Simulation summary

CoFeNiPt (No. 10) | EAM (force field) | B$_{0}$ 187 GPa
SeSn$_{2}$ (No. 194) | DFT (r2SCAN) | B$_{0}$ 49 GPa
Al4NP2Sb (Amm2) | PET-OMat-S (machine-learned potential) | B$_{0}$ 70 GPa
C20H12As4S4 (C2/c) | r²SCAN+D3(BJ) | B$_{0}$ 9 GPa
Cu$_{2}$La$_{2}$Se$_{5}$ (No. 84) | DFT (PBEsol) | B$_{0}$ 63 GPa
AsLa$_{2}$ (No. 139) | MACE-MPA-0 (machine-learned potential) | B$_{0}$ 57 GPa
Ge$_{2}$La$_{4}$SSe (No. 65) | PET-OMAD-S (machine-learned potential) | B$_{0}$ 64 GPa
cubic Cu$_{3}$N | DFT (PBEsol) | B$_{0}$ 133 GPa; vs lab value: bulk modulus 114 GPa (powder, synchrotron X-ray diffraction in a diamond anvil cell)
Bi$_{2}$LaLi$_{2}$Na (No. 164) | PET-OMAD-S (machine-learned potential) | B$_{0}$ 32 GPa
Ba$_{4}$ClSbTe$_{2}$ (No. 139) | PET-MAD-S 1.6+D3(BJ) (machine-learned potential) | B$_{0}$ 29 GPa
CoPdSe$_{3}$ (No. 161) | PET-OMAD-S (machine-learned potential) | B$_{0}$ 112 GPa
Co$_{2}$Pt (No. 164) | DFT (PBEsol) | B$_{0}$ 250 GPa